First-principles data

tetragonal CoNi₂Pd₃Si₃ (#119) | LDA | theoretical band gap 0.00 eV
CsRbLi4Br6 (C2/m) | PBEsol | theoretical band gap 4.39 eV
GaAlO3 (R3c) | LDA | theoretical band gap 3.61 eV; vs observed: GaAlO3 (alloy, R-3c): band gap 6.45 eV (film, XPS energy-loss onset)
orthorhombic MoSi₆W₂ (#21), -0.5% biaxial strain in the (001) plane | r2SCAN | theoretical band gap 0.00 eV